{"compound": "Ca₃MoN₄", "space_group": "Pmn2₁", "method": "r2SCAN", "maximum phonon frequency [1/cm]": 871, "highest LO phonon frequency at Γ [1/cm]": 861, "centroid of the phonon DOS [1/cm]": 362, "Debye temperature from the mean lattice vibrational frequency [K]": 694, "maximum phonon gap width Δω_max [1/cm]": 79, "ZPE [meV atom⁻¹]": 67.3}
{"compound": "Ba₃Bi₂Te₂S₄", "space_group": "R3̄m", "method": "HSE06 with spin–orbit coupling", "ratio of electrical conductivity to relaxation time at 300 K without doping [×10¹⁸ per Ω m s]": 0.0024, "ratio of electrical conductivity to relaxation time at 600 K without doping [×10¹⁸ per Ω m s]": 0.12, "ratio of electrical conductivity to relaxation time at 900 K without doping [×10¹⁸ per Ω m s]": 0.51}
{"compound": "YRhGe2", "space_group": "Immm", "method": "r2SCAN with spin–orbit coupling", "remark": "The undoped crystal's own electrons and holes change the coefficient by 10 μV/K or more up to 10²¹ per cm³ at 300 K, up to 10²¹ at 600 K and up to 10²¹ at 900 K, and the second set's often at heavier doping and lower temperature too. Those values, of which some even have their sign reversed, hang on the overlap, and on giving electrons and holes the same relaxation time", "intrinsic σ/τ along c at 300 K [×10¹⁸ per Ω m s]": 89, "intrinsic σ/τ along c at 600 K [×10¹⁸ per Ω m s]": 93, "intrinsic σ/τ along c at 900 K [×10¹⁸ per Ω m s]": 97}
{"compound": "Hf₂V₃Ni", "space_group": "R3̄m", "method": "PBEsol with spin–orbit coupling", "maximum phonon energy [meV]": 39}
{"compound": "YGaSi", "space_group": "Imma", "method": "r2SCAN", "average phonon frequency of the Y atoms [1/cm]": 137, "average phonon frequency of the Ga atoms [1/cm]": 167, "average phonon frequency of the Si atoms [1/cm]": 288}
{"compound": "PdF2-type cobalt(II) fluoride", "experiment": "CoF2 (P42/mnm): refractive index 1.524 (at 589 nm, middle principal value); CoF2 (rutile, P42/mnm): electronic permittivity 2.25 (single crystal, in the basal plane, 300 K, infrared reflectivity)", "method": "r2SCAN+U and HSE06", "electronic part of the relative permittivity (εel)": 2.55, "ionic dielectric constant": 7.11, "optical refractive index": 1.60, "Δn": 0.000, "sub-bandgap reflectance": 0.053, "electronic polarizability [Å³ per formula unit]": 2.62}
{"compound": "Zn₂MoO₄(SeO₃)", "space_group": "P2₁", "system": "300 K", "method": "r2SCAN", "lattice thermal conductivity along the a axis [W/(m K)]": 1.4, "lattice contribution to the b-axis thermal conductivity [W/(m K)]": 1.1, "lattice thermal conductivity κl in the c direction [W/(m K)]": 1.1}
{"compound": "LiAlSi", "space_group": "F-43m", "system": "electrons", "method": "r2SCAN with spin–orbit coupling", "remark": "The undoped crystal's own electrons and holes change the coefficient by 10 μV/K or more up to 10¹⁹ per cm³ at 600 K and up to 10²⁰ at 900 K, and the second set's often at heavier doping and lower temperature too. Those values, of which some even have their sign reversed, hang on the gap, and on giving electrons and holes the same relaxation time. r2SCAN usually makes a gap too narrow. HSE06 gives these bands a gap of 0.47 eV", "Seebeck coefficient α for a doping density of 1e+18/cm³ at 300 K [μV K⁻¹]": -432, "Seebeck coefficient α for a doping density of 1e+19/cm³ at 300 K [μV K⁻¹]": -243, "Seebeck coefficient α for a doping density of 1e+20/cm³ at 300 K [μV K⁻¹]": -86, "Seebeck coefficient α for a doping density of 1e+21/cm³ at 300 K [μV K⁻¹]": -26}